Simulation summary

In experiments on Si3N4 (phase not stated) at ambient pressure, the static permittivity is 7 (298 K). When willemite-II Si3N4 [I-43d, No. 220] (at 12 GPa) is calculated with DFT (PBEsol), the static εr is 9.5.

We ran LAK on Ca2InSb [Amm2] and found that its atomic volume is 31.5 Å^3/atom.

When an atomically thin sheet of Hf2ZrTaSe8 (+0.5% uniaxial strain in its plane, at right angles to a shortest lattice vector) is calculated with DFT (PBEsol), the work function is 5.06 eV.

When ordered Mg0.5Cd0.5In0.5Ga1.5O4 [R3m, No. 160] is calculated with DFT (PBEsol), the calculated bandgap is 1.90 eV.

We ran DFT (PBE) on GaAlSe3 [C2/m, No. 12] (-1% biaxial strain in the (001) plane) and found that its atomic volume is 22.7 Å^3/atom.

We ran DFT (PBEsol) on Ga2AlP2N [P3m1, No. 156] (-1.5% biaxial strain in the (11-20) plane) and found that its atomic volume is 16.7 Å^3/atom.

When ordered Ge0.1Si0.9 [R3m, No. 160] is calculated with DFT (PBE), the average electron effective mass is 0.28 m0.

When B4P2AsSb [R3m] is calculated with PET-OMat-S (machine-learned potential), the lowest ω_opt(Γ) (< 0 if imaginary) is 94.37 1/cm.

When CdMnO3 [I4/mcm] is calculated with DFT (PBEsol) (remark: doubtful: the gap is so narrow that the bands may be inverted), the direction-averaged hole mass mh (harmonic mean) is 2.217 m0.

We ran DFT (PBEsol) on an atomically thin sheet of HfZrTaSe6 and found that its work function is 4.98 eV.

We ran DFT-LDA on Sc2InN3 [P-3m1, No. 164] and found that its calculated direct band gap is 2.031 eV.

When Ni3Zn2Ga [P4/mmm, No. 123] is calculated with DFT (PBE), the lattice parameter a is 2.786 Å, the c lattice constant is 9.456 Å, the calculated density is 8.522 g cm⁻³ and the average nearest-neighbor distance is 2.508 Å.

We ran DFT (PBEsol) on an atomically thin sheet of HfPtSSe3 (+1% biaxial strain in its plane) and found that its average nearest-neighbor distance is 2.502 Å, its distance between the outermost atomic planes is 3.245 Å, its minimum first-shell coordination distance d_min of S is 2.481 Å and its maximum distance from S to its first-shell neighbors is 2.483 Å.

We ran PET-OMat-S (machine-learned potential) on Ca2AlNbS6 [R3, No. 146] and found that its atomic volume is 23.8 Å^3/atom.

We ran AM05 on LiNi3Cu3Ge [Amm2, No. 38] and found that its calculated bandgap is 0.00 eV.

When KNbSe3 [R3m] (at 1.5 GPa) is calculated with GW (G0W0@LDA), the calculated bandgap is 0.66 eV.

We ran DFT (PBE) on Cs2LiLaCl6 [I4/mmm, No. 139] and found that its atomic volume is 31.8 Å^3/atom.

As measured, BrF3 (Cmc21) has a volume of 16.07 Å³/atom (diffraction). We ran rev-vdW-DF2 on BrF3 [Cmc21] (remark: doubtful) and found that its atomic volume is 16.3 Å^3/atom.

When SrPbTi2O6 [P4/mmm] is calculated with DFT (PBEsol), the calculated direct band gap is 2.028 eV.

We ran PET-MAD-S 1.6 (machine-learned potential) on TiNbN2 [Pmm2, No. 25] and found that its B0 is 258 GPa.

When Sc2Ge2Se5 [P-3m1] is calculated with rVV10, the average electron effective mass is 0.24 m0.

When HfS2 [Pca21] is calculated with r2SCAN meta-GGA, the atomic volume is 19.8 Å^3/atom.

As measured, unstrained Mn4N (Pm-3m) has a saturation moment per atom of 0.24 μB (0 K, magnetization). We ran DFT (PBEsol) on Mn4N [Pm-3m, No. 221] (-2.4% biaxial strain in the (111) plane) and found that its magnetization M is 0.33 Bohr magnetons per atom.

We ran WC on Ca2PbSnO6 [Pmm2] (on the lattice of Ca2TiSnO6) (remark: doubtful) and found that its direction-averaged hole mass mh (harmonic mean) is 1.978 m0.